Computed values

CuPt-ordered In0.5Al0.5P (space group R3m) by PBE+D3(BJ) -> volume 22.9 Å³/atom
W-Co-Al compound WCoAl10 (space group R-3) by PBEsol -> volume 14.9 Å³/atom
ordered HgS0.6Se0.4 (space group R-3m) by WC (remark: doubtful) -> density of states within about 0.2 eV of the Fermi level 0.354 states/eV per atom
wurtzite CuH, biaxially strained by -2% in the (10-10) plane by CHGNet 0.3.0 (machine-learned potential) (remark: without LO-TO splitting) -> top optical phonon 1171 cm-1
ordered Ta0.25Nb0.75Co3 (space group Pmm2), -2.4% [010] uniaxial strain by SevenNet-0 (machine-learned potential) -> volume 12.0 Å³/atom
TiVO4 (titanium vanadium oxide) (space group P21/m), -3% axial strain along [010] at fixed cross-section by PBEsol -> net moment 0.17 μB/atom
PbSiP2 (space group P3m1) by HSE06 -> computed band gap 0.90 eV
BaS (space group P63/mmc), +2.4% uniaxial strain along [1-100], other dimensions held by PET-OMat-S (machine-learned potential) (remark: without LO-TO splitting) -> top optical phonon 219 cm-1; vs experiment: unstrained BaS (Fm-3m): highest zone-centre phonon 150 cm⁻¹ (infrared reflection TO mode)
SnCaO2Se (space group Amm2) by PBE (remark: doubtful) -> density of states within about 0.2 eV of the Fermi level 0.064 states/eV per atom
TaNbC2 (space group P-6) by PET-OMAD-S (machine-learned potential) -> elastic constant C44 126.1 GPa
AlVO4 (space group P-421m), at 16 GPa by MACE-MPA-0 (machine-learned potential) -> volume 9.1 Å³/atom
K2Zn6O7 (potassium zinc oxide) (space group P42/mnm), biaxially strained by -1.6% in the (001) plane by PBEsol (remark: doubtful) -> hole mass (harmonic mean over directions) 1.124 m_e
ordered In0.5Ga0.5S (space group P-6m2), +2.25% biaxial (0001) strain at constant perpendicular cell length by HSE06@PBE -> computed smallest direct gap 1.422 eV
face-centered cubic Co, +0.75% [111] uniaxial strain by MEAM (force field) -> energy relative to the unstrained cell 0.532 meV/atom, uniaxial stress, positive in tension 2.056 GPa
BaAg2GeS4 (space group I-42m), +3% biaxial strain in the (001) plane, other dimensions held by PBEsol (remark: doubtful: the gap is so narrow that the bands may be inverted) -> hole mass (harmonic mean over directions) 0.501 m_e
CoBa2SO6 (space group C2) by PBE+U -> energy of formation -2.16 eV/atom
TiLi4CO6 (space group C2), biaxially strained by -2% in the (001) plane by r2SCAN -> volume 9.8 Å³/atom
Ti6C5 (titanium carbide) (space group C2/m) by LDA -> density of states within about 0.4 eV of the Fermi level 0.328 states/eV per atom
ordered W0.5Mo0.5N (space group Pmm2) by MACE-MPA-0 (machine-learned potential) (remark: without LO-TO splitting) -> top optical phonon 631 cm-1
HfZn (space group Pm-3m) by optB86b-vdW -> volume 17.5 Å³/atom
BaSc2HfO6 (barium scandium hafnium oxide) (space group R32) by PBE (remark: doubtful) -> hole mass (harmonic mean over directions) 0.971 m_e
ordered InP0.8As0.2 (space group Imm2) by PBE -> shear modulus (Hill average) 29.90 GPa, Young's modulus (Hill average) 76.31 GPa
NiO (nickel oxide), two-dimensional crystal, biaxially strained in plane by +1.5% by rigid-ion Morse (force field) -> energy relative to the unstrained cell 9.044 meV/atom, mean in-plane stress, positive in tension 2.298 N/m
Ba3In2O6 (barium indium oxide) (space group I4/mmm), -2.4% biaxial (100) strain at constant perpendicular cell length by PBEsol -> computed smallest direct gap 1.503 eV
LiAlSe2 (space group R3m) by PBE+D3(BJ) (remark: without LO-TO splitting) -> top optical phonon 467 cm-1
ReTiMo2Te8 (rhenium titanium molybdenum telluride) (space group Pmm2), +1.12% shear deformation between [100] and [010] by r2SCAN -> density of states within about 0.4 eV of the Fermi level 0.518 states/eV per atom
SiO2 (space group Ima2), -3.6% biaxial strain in the (001) plane, other dimensions held by PET-MAD-S 1.6+D3(BJ) (machine-learned potential) -> energy relative to the unstrained cell 15.80 meV/atom, mean in-plane stress, positive in tension -3.813 GPa
HfTa2C3 (hafnium tantalum carbide) (space group C2/m), -3% [010] uniaxial strain by PBE -> longest distance from Hf to its first shell of neighbours 2.291 Å, mean transverse strain 0.700 %
Ba3GeO4 (space group Pm-3m) by MACE-MPA-0 (machine-learned potential) -> shear modulus (Hill average) 35.51 GPa, Young's modulus (Hill average) 91.77 GPa, elastic constant C11 128.3 GPa, elastic constant C12 46.30 GPa, elastic constant C44 32.26 GPa
InN (indium nitride) (space group F-43m) by HSE06 -> computed smallest direct gap 0.225 eV; vs experiment: band gap 0.61 eV (zincblende, direct)
L12 NiFe3, -0.5% [001] uniaxial strain by WC -> net moment 1.42 μB/atom
Cr-Mn-Al compound Cr3Mn7Al16 (space group R3m) by PBE -> volume 13.9 Å³/atom